Calculated properties

We ran HSEsol on ordered Cd<sub>0.5</sub>Zn<sub>0.5</sub>S<sub>0.5</sub>Se<sub>0.5</sub> (Pmm2) (constrained to the PbZnSSe lattice) and found that its calculated band gap is 1.05 eV. As measured, Cd0.5Zn0.5S0.5Se0.5 (wurtzite, P63mc) has a band gap of 2.45 eV (film, 300 K, optical transmission).
When Zn3Se2Te (P63mc) is calculated with mBJ, the calculated band gap is 1.86 eV.